DFT results

## trigonal Pb$_{2}$MgS$_{2}$Se in P$\bar{3}$m1, trigonal, ε$_{biax}$ = +1% in the (0001) plane
SevenNet-l3i5 (machine-learned potential) results
remark: without LO-TO splitting
top zone-centre optical mode: 233 cm-1

## B2 ZrRu in Pm$\bar{3}$m, cubic, ε$_{biax}$ = +2.4% in the (001) plane
PBE results
remark: without LO-TO splitting
top zone-centre optical mode: 170 cm-1

## cubic Li$_{2}$AgSn in F$\bar{4}$3m, cubic
LDA results
remark: without LO-TO splitting
top zone-centre optical mode: 352 cm-1

## Cu2InAlO4 in P-3m1, +2.4% uniaxial strain along [1-100]
PBE results
remark: without LO-TO splitting
top zone-centre optical mode: 715 cm-1

## TaNbN2 in P4/mmm
PET-OMat-S (machine-learned potential) results
remark: without LO-TO splitting
top zone-centre optical mode: 432 cm-1

## NaCl-type scandium monosulfide, ε$_{biax}$ = -1.5% in the (110) plane
PET-OMAD-S (machine-learned potential) results
remark: without LO-TO splitting
top zone-centre optical mode: 363 cm-1

## tetragonal Hf$_{2}$Zr$_{3}$O$_{10}$ in I4/mmm, tetragonal
PBEsol results
remark: without LO-TO splitting
top zone-centre optical mode: 686 cm-1

## Pt5NiGe3Si in Amm2
MACE-MPA-0 (machine-learned potential) results
remark: without LO-TO splitting
top zone-centre optical mode: 350 cm-1

## monoclinic HfWO$_{5}$ in C2, monoclinic
MACE-MPA-0 (machine-learned potential) results
remark: without LO-TO splitting
top zone-centre optical mode: 922 cm-1

## trigonal Mg$_{3}$Zn$_{2}$CdSe$_{6}$ in P31m, trigonal
r2SCAN+D4 results
remark: without LO-TO splitting
top zone-centre optical mode: 297 cm-1

## cubic MnRhNiGe in F$\bar{4}$3m, cubic
RPBE results
remark: without LO-TO splitting
top zone-centre optical mode: 227 cm-1

## Al2GaAs3 in I-4m2, +3% biaxial strain in the (110) plane
PBE results
remark: without LO-TO splitting
top zone-centre optical mode: 365 cm-1

## rock-salt scandium antimonide, -1% uniaxial strain parallel to [001]
SevenNet-0 (machine-learned potential) results
remark: without LO-TO splitting
top zone-centre optical mode: 144 cm-1

## rhombohedral HgZnTe$_{2}$ in R3m, rhombohedral
Stillinger-Weber (force field) results
remark: without LO-TO splitting
top zone-centre optical mode: 266 cm-1

## orthorhombic NbWCN in Pmm2, orthorhombic
r2SCAN results
remark: without LO-TO splitting
top zone-centre optical mode: 664 cm-1

## wurtzite InN in P63mc
SevenNet-l3i5+D3(BJ) (machine-learned potential) results
remark: without LO-TO splitting
top zone-centre optical mode: 567 cm-1
experimental value: InN (F-43m): highest zone-centre phonon 457 cm⁻¹ (film, Raman scattering)

## GeSiO4 in C2221, -1% biaxial strain in the (010) plane
MACE-MPA-0 (machine-learned potential) results
remark: without LO-TO splitting
top zone-centre optical mode: 1060 cm-1

## rhombohedral copper gallium oxide (CuGaO$_{2}$) in R3m, rhombohedral
MACE-MPA-0 (machine-learned potential) results
remark: without LO-TO splitting
top zone-centre optical mode: 529 cm-1
experimental value: CuGaO2 (rhombohedral delafossite, R-3m): highest zone-centre phonon 729 cm⁻¹ (Raman spectroscopy)

## orthorhombic PbZnSSe in Pmm2, orthorhombic
PBE results
remark: without LO-TO splitting
top zone-centre optical mode: 233 cm-1

## Ga3Al2BN6 in P3m1
PET-OMAD-S (machine-learned potential) results
remark: without LO-TO splitting
top zone-centre optical mode: 1093 cm-1

## trigonal GeSi$_{3}$ in P3m1, trigonal, +0.8% uniaxial strain parallel to [0001]
GFN1-xTB (tight binding) results
remark: without LO-TO splitting
top zone-centre optical mode: 442 cm-1
experimental value: Si0.75Ge0.25 (diamond-type random alloy, Fd-3m): highest zone-centre phonon 502 cm⁻¹ (film, 300 K, Raman scattering)

## YCd4SbO4 in P4/mmm, at 5 GPa
PET-OMAD-S (machine-learned potential) results
remark: without LO-TO splitting
top zone-centre optical mode: 460 cm-1

## VAl in P-6m2, +3% biaxial strain in the (0001) plane
PET-OMat-S (machine-learned potential) results
remark: without LO-TO splitting
top zone-centre optical mode: 369 cm-1

## 1T-tin diselenide, ε$_{biax}$ = -1.2% in the (0001) plane
PBE+D3(BJ) results
remark: without LO-TO splitting
top zone-centre optical mode: 248 cm-1

## wurtzite copper hydride, ε$_{biax}$ = -1% in the (10$\bar{1}$0) plane
PBEsol results
remark: without LO-TO splitting
top zone-centre optical mode: 1203 cm-1

## orthorhombic Li$_{3}$GeC$_{2}$ in Imm2, orthorhombic
PET-MAD-S 1.6 (machine-learned potential) results
remark: without LO-TO splitting
top zone-centre optical mode: 1891 cm-1

## cubic cadmium selenide in F$\bar{4}$3m, cubic, at 8 gigapascals
PBE results
remark: without LO-TO splitting
top zone-centre optical mode: 195 cm-1
experimental value: CdSe (zincblende, F-43m) at ambient pressure: zone-centre TO phonon 169 cm⁻¹ (300 K)

## H$_{2}$FeO$_{2}$, isolated sheet, isotropic in-plane strain of -1%
MACE-MPA-0 (machine-learned potential) results
remark: without LO-TO splitting
top zone-centre optical mode: 3795 cm-1

## monoclinic WZr$_{3}$Si$_{4}$ in Pm, monoclinic
PET-MAD-S 1.6 (machine-learned potential) results
remark: without LO-TO splitting
top zone-centre optical mode: 429 cm-1

## LaYNi2S6 in P4/mmm
PET-MAD-S 1.6 (machine-learned potential) results
remark: without LO-TO splitting
top zone-centre optical mode: 431 cm-1

## trigonal Pb$_{3}$Se$_{2}$Te in P$\bar{3}$m1, trigonal, ε$_{biax}$ = -0.75% in the (0001) plane
PBEsol results
remark: without LO-TO splitting
top zone-centre optical mode: 144 cm-1

## cubic ZrPtSi in F$\bar{4}$3m, cubic, ε$_{biax}$ = -1% in the (001) plane
LDA results
remark: without LO-TO splitting
top zone-centre optical mode: 280 cm-1